r2SCAN+rVV10 gives delta-yttrium dihydride a V/N of 11.6 A^3/atom. As measured, it has a volume of 12.02 Å³/atom (diffraction). DFT (LDA) predicts that Cu₂₄Al₇Pb (Imm2, orthorhombic) has a V/N of 11.9 A^3/atom. HSE06+D3 predicts that CdIn₂SiAs₄ (I4̄2m, tetragonal) has a V/N of 25.1 A^3/atom. DFT (r2SCAN) predicts that CrSi15(CN2)8N16 (P1) has a V/N of 13.1 A^3/atom. r2SCAN+rVV10 predicts that BiAuMo₂O₈ (C2/m, monoclinic) has a V/N of 13.2 A^3/atom. DFT (LDA) gives Zn₅In₂S₈ (I4̄m2, tetragonal) a V/N of 20.4 A^3/atom. r2SCAN+U+rVV10 predicts that GaVO₄ (gallium vanadate) (Cmcm, orthorhombic) has a V/N of 11.3 A^3/atom. r2SCAN+U gives LaFe(BO₃)₂ (R3̄, rhombohedral) a V/N of 11.3 A^3/atom. hybrid DFT (HSE06) gives double perovskite barium nickel tungstate a V/N of 13.1 A^3/atom. In the lab, Ba2NiWO6 (Fm-3m) shows a volume of 13.12 Å³/atom (diffraction). hybrid DFT (HSE06) gives BaMoSiO₆ (Fddd, orthorhombic) a V/N of 15.3 A^3/atom. DFT (r2SCAN) gives YWB₄ (Immm, orthorhombic) a V/N of 10.0 A^3/atom. hybrid DFT (HSE06) gives Mg₇Ta₁₆AsO₄₈ (Fmmm, orthorhombic) a V/N of 11.5 A^3/atom.